First-principles data

With r2SCAN meta-GGA, we obtain for a (100)-oriented InV₂ surface in I4/mmm (slab thickness = 4.7 Å) a γ_surf of 2.0 J m-2.
With DFT-LDA, we obtain for a two-dimensional structure of Te₂As₂S in R3̄m (2 layers thick) a valence band maximum below the vacuum level of 5.0 eV.
Calculations on IrSb₂ in P2₁/c with GGA-PBEsol yield a heat of formation of -0.4 eV atom⁻¹.
Calculations on a (112̄0)-oriented CuCaAs surface in P6̄m2 (slab thickness = 6.1 Å) with r2SCAN meta-GGA yield a γ_surf of 1.1 J m-2.
Calculations on ordered BaSe₀.₂₅Te₀.₇₅ in Cmmm with HSE06 hybrid DFT yield a heat of formation of -2.1 eV atom⁻¹.
Calculations on the neutral point defect V_{Mg} in Pd₆MnMg in I4mm (32-atom simulation cell) with MS0 yield an electronic density of states near the Fermi level (within about 0.4 eV) of 0.747 states/eV per atom, a spin polarization near the Fermi level of -11.16 % and a max. atomic spin moment ms of 4.198 μ_B.
Calculations on the neutral point defect V_{Ta} (site 2 of 3) in Mo₈WTa₃ in P1 (24-atom simulation cell) with vdW-DF yield an electronic density of states near the Fermi level (within about 0.4 eV) of 0.697 states/eV per atom.
With GGA-PBEsol, we obtain for the neutral point defect V_{Rh} in GaRhY in Pnma (24-atom simulation cell) an electronic density of states near the Fermi level (within about 0.4 eV) of 0.576 states/eV per atom.
With r2SCAN meta-GGA, we obtain for the point defect Ru_{Ag} in Ag₂GeS₃ in Cm (1 in every 12 substituted) a computed largest Eg near the Fermi energy of 0.394 eV and a computed HOMO-LUMO energy gap ΔEHL of 0.000 eV. Experimentally, undoped Ag2GeS3 (Cmc21) has a band gap of 1.98 eV (optical absorption edge).
Calculations on Zr₂N₂AtI in C2/c with r²SCAN+rVV10 (remark: doubtful: it includes the strain energy of another functional's geometry) yield a heat of formation of -1.8 eV atom⁻¹.
Calculations on a (112̄0)-oriented Ir₃Ru surface in R3̄m (slab thickness = 4.0 Å) with r2SCAN meta-GGA yield a mean nearest-neighbour distance of 2.531 angstrom, a slab thickness between the outermost nuclei of 2.507 angstrom and a separation of the closest pair of atoms of 2.440 angstrom.
Calculations on a (001)-oriented SnPdS surface in P2₁3 (slab thickness = 12.2 Å) with GGA-PBEsol yield an electron affinity of 4.8 eV.
Calculations on the point defect Ti_{Hf} (next to 10 Hf and 2 In) in InHf₅ in P6̄2m (1 in every 30 substituted) with r2SCAN meta-GGA yield a substitution energy E_sub of 0.1 eV.
Calculations on a (100)-oriented SnPtTe surface in Pca2₁ (slab thickness = 6.5 Å) with r²SCAN+SOC (remark: doubtful: it includes the strain energy of another functional's geometry) yield a γ_surf of 0.7 J m-2.
Calculations on a sheet of Mo4S5Se2Te in Pm (2 layers) with r²SCAN+D3(BJ)-ATM+SOC (remark: doubtful) yield an electron affinity of 3.9 eV.
With GGA-PBEsol, we obtain for the (001) surface of ThPo2Br2 in C2/m (13.5 Å film) a γ_surf of 0.1 J m-2.